DFT results

## intermetallic YAg2 (space group P6/mmm), lattice fixed to that of YGa2
PBEsol results
remark: without LO-TO splitting
ω_max(Γ): 307 1/cm

## CaCdZn2O4 (space group Amm2)
PET-OMat-S (machine-learned potential) results
remark: without LO-TO splitting
ω_max(Γ): 544 1/cm

## Cs2AuTlI6 (cesium gold thallium iodide) (space group P4/mmm)
PET-OMat-S (machine-learned potential) results
remark: without LO-TO splitting
ω_max(Γ): 157 1/cm

## ordered Sn0.25Si0.5Ge0.25O2 (space group C2)
PBEsol results
remark: without LO-TO splitting
ω_max(Γ): 1070 1/cm

## Al2NP (space group R3m), -1% biaxial strain in the (0001) plane
PBE+D3(BJ) results
remark: without LO-TO splitting
ω_max(Γ): 649 1/cm

## ordered InP0.5Sb0.5 (space group P3m1)
PBE results
remark: without LO-TO splitting
ω_max(Γ): 278 1/cm

## TiS2 (titanium sulfide), nanosheet
RPBE results
remark: without LO-TO splitting
ω_max(Γ): 367 1/cm

## wurtzite SiC, uniaxially strained by -1.5% along [0001], zero transverse strain
LDA results
remark: without LO-TO splitting
ω_max(Γ): 872 1/cm
experimental value: unstrained SiC (3-layer polytype, F-43m): highest zone-centre phonon 795 cm⁻¹ (Raman)

## antiperovskite Y3InC
optB88-vdW results
remark: without LO-TO splitting
ω_max(Γ): 315 1/cm

## CuAu-ordered GaAlAs2 (space group P-4m2), +2% biaxial strain in the (001) plane, other dimensions held
PBE results
remark: without LO-TO splitting
ω_max(Γ): 342 1/cm

## intermetallic BaAl4 (space group I4/mmm), +4.5% (001) biaxial strain
PBE+D3 results
remark: without LO-TO splitting
ω_max(Γ): 305 1/cm

## Pb4Sn2Ta2O13 (lead tin tantalum oxide) (space group Imm2)
SevenNet-l3i5 (machine-learned potential) results
remark: without LO-TO splitting
ω_max(Γ): 822 1/cm

## ordered InP0.625As0.375 (space group Pm)
SevenNet-0+D3(BJ) (machine-learned potential) results
remark: without LO-TO splitting
ω_max(Γ): 330 1/cm

## ilmenite ZnSnO3, +3% (0001) biaxial strain
PET-OMat-S (machine-learned potential) results
remark: without LO-TO splitting
ω_max(Γ): 552 1/cm

## ordered W0.5Mo0.5O3 (space group P4mm), uniaxially strained by +1.6% along [100], zero transverse strain
PBE results
remark: without LO-TO splitting
ω_max(Γ): 958 1/cm

## rock-salt PbTe (space group Fm-3m)
PBE results
remark: without LO-TO splitting
ω_max(Γ): 25 1/cm
experimental value: highest zone-centre phonon 18 cm⁻¹ (rock salt, 5 K, optical spectroscopy)

## fluorite-type SrF2, at 6 gigapascals
PBE results
remark: without LO-TO splitting
ω_max(Γ): 306 1/cm
experimental value: SrF2 (fluorite, Fm-3m) at ambient pressure: highest zone-centre phonon 383 cm⁻¹ (300 K)

## L10 TiGa (space group P4/mmm), -2.4% (001) biaxial strain
PBEsol results
remark: without LO-TO splitting
ω_max(Γ): 276 1/cm

## AlNbTe2 (aluminum niobium telluride) (space group P-3m1)
MACE-MPA-0 (machine-learned potential) results
remark: without LO-TO splitting
ω_max(Γ): 205 1/cm

## ordered AlSb0.25P0.25As0.5 (space group Pm)
GFN1-xTB (tight binding) results
remark: without LO-TO splitting
ω_max(Γ): 412 1/cm

## ZnSiN2 (space group P3m1)
PBE results
remark: without LO-TO splitting
ω_max(Γ): 985 1/cm

## intermetallic TiAl (space group P-6m2), +1% (0001) biaxial strain
EAM (force field) results
remark: without LO-TO splitting
ω_max(Γ): 412 1/cm

## full-Heusler NbFe2Al (space group Fm-3m), +1.5% biaxial strain in the (001) plane, other dimensions held
PBEsol results
remark: without LO-TO splitting
ω_max(Γ): 338 1/cm

## InGaAlAs3 (space group P3m1)
PET-MAD-S 1.6+D3(BJ) (machine-learned potential) results
remark: without LO-TO splitting
ω_max(Γ): 370 1/cm

## MgTiInC (magnesium titanium indium carbide) (space group P-6m2)
SevenNet-l3i5 (machine-learned potential) results
remark: without LO-TO splitting
ω_max(Γ): 495 1/cm

## ordered Si0.5Ge0.5 (space group P-6m2), +2% axial strain in the [11-20] direction
GFN1-xTB (tight binding) results
remark: without LO-TO splitting
ω_max(Γ): 377 1/cm
experimental value: Si0.5Ge0.5 (diamond-type random alloy, Fd-3m): highest zone-centre phonon 490 cm⁻¹ (film, 300 K, Raman scattering)

## zinc-blende BeO, +0.8% (111) biaxial strain
PBE results
remark: without LO-TO splitting
ω_max(Γ): 691 1/cm
experimental value: unstrained BeO (bromellite, P63mc): highest zone-centre phonon 1097 cm⁻¹ (Raman)

## cubic Ag2O (space group Pn-3m), +0.8% axial strain in the [110] direction
PBE results
remark: without LO-TO splitting
ω_max(Γ): 516 1/cm
experimental value: unstrained Ag2O (Pn-3m): highest zone-centre phonon 540 cm⁻¹ (powder, 300 K, far-infrared absorption)

## trigonal Te (space group P3121), shear strain of +3% between the [1-100] and [0001] directions
optB88-vdW results
remark: without LO-TO splitting
ω_max(Γ): 126 1/cm
experimental value: unstrained Te (trigonal, P3121): highest zone-centre phonon 140 cm⁻¹ (300 K, Raman scattering)

## HfTaTi2O8 (hafnium tantalum titanium oxide) (space group P-4m2)
SevenNet-l3i5 (machine-learned potential) results
remark: without LO-TO splitting
ω_max(Γ): 664 1/cm

## Ge4C (space group Imma)
GFN1-xTB (tight binding) results
remark: without LO-TO splitting
ω_max(Γ): 514 1/cm

## ordered Sc0.25In0.75N (space group Pm-3m), +2.4% axial strain in the [111] direction
LDA results
remark: without LO-TO splitting
ω_max(Γ): 492 1/cm